DFT results

[r²SCAN] tetragonal KO3 (I4/mcm): density = 2.21 g/cm³, energy above competing phases = 45 meV/atom, cohesive energy = 3.01 eV/atom
[r²SCAN] Y2Be2O5 (C2/c): density = 4.99 g/cm³, energy above competing phases = 77 meV/atom, cohesive energy = 6.74 eV/atom
[r²SCAN] Lu10Mn12AlC18 (I-43m): energy of formation = -0.37 eV per atom
[r2SCAN+rVV10] monoclinic InBr3 (P21/c): energy of formation = -0.91 eV per atom [experimental value: InBr3 (C2/m): formation enthalpy = -97.2 kcal/mol (298 K)]
[HSE] IrBS3 (C2/m): calculated least direct gap = 1.10 eV
[r2SCAN+U] tetragonal Sr2FeO3Br (P4/nmm): energy of formation = -2.56 eV per atom
[GGA-PBE] orthorhombic HoNiO3 (Pnma) (remark: 4f moments left out): net moment = 0.20 μB per atom
[r2SCAN+rVV10] orthorhombic K2CdPb (Cmcm): density = 4.39 g/cm³, energy above competing phases = -26 meV/atom, cohesive energy = 1.82 eV/atom
[r²SCAN] ZnGeS2 (P63mc): energy of formation = -0.53 eV per atom
[r2SCAN+rVV10] double perovskite Sr2CrOsO6 (Fm-3m): net moment = 0.00 μB per atom [experimental value: Sr2CrOsO6 (R-3): saturation moment per atom = 0.022 μB (polycrystal, 4.5 K, vibrating-sample magnetometry up to 35 T)]
[HSE06+D3] orthorhombic Al4O5Cl2 (Immm): net moment = 0.00 μB per atom
[r2SCAN+rVV10] Zr2TiCl6 (Cm) (remark: the magnetic order is undecided): largest atomic moment = 0.49 μB, magnetisation = 0.00 T, lead of parallel spins over the best other order = 0.0 meV per magnetic atom
[r²SCAN] orthorhombic CsCuH2 (Immm): energy above competing phases = -44 meV/atom
[HSEsol] monoclinic Mg3Ti2O7 (C2/m): net moment = 0.00 μB per atom
[r2SCAN+rVV10] triclinic HgPt2I6 (P-1), non-spin-polarized: volume = 36.2 Å³ per atom
[LDA] trigonal HfSeS (P3m1): density = 7.28 g/cm³
[r²SCAN] orthorhombic GdTiNbN4 (Cmc21): bulk modulus = 210 GPa
[GGA-PBE] CsHg2Br5 (P21/m): net moment = 0.00 μB per atom
[r2SCAN+U] tetragonal Ni2(PO4)F (I41/amd): volume = 11.0 Å³ per atom
[r2SCAN+rVV10] monoclinic RbCrI3 (P21/c): volume = 36.8 Å³ per atom [experimental value: RbCrI3 (C2): volume = 37.65 Å³/atom (diffraction)]
[HSE] AgLu2CuTe4 (R3m): energy of formation = -1.05 eV per atom
[r²SCAN] ZrPt2Cu (Pmmn): density = 14.39 g/cm³, energy above competing phases = -33 meV/atom, cohesive energy = 6.13 eV/atom, states at Fermi level = 0.35 per eV per atom
[r²SCAN] LaPt3Be2 (P6/mmm): density = 13.14 g/cm³, cohesive energy = 5.78 eV/atom, states at Fermi level = 0.30 per eV per atom
[GGA-PBE] monoclinic LaTiNbO6 (C2): density = 5.16 g/cm³, energy above competing phases = 16 meV/atom, cohesive energy = 7.02 eV/atom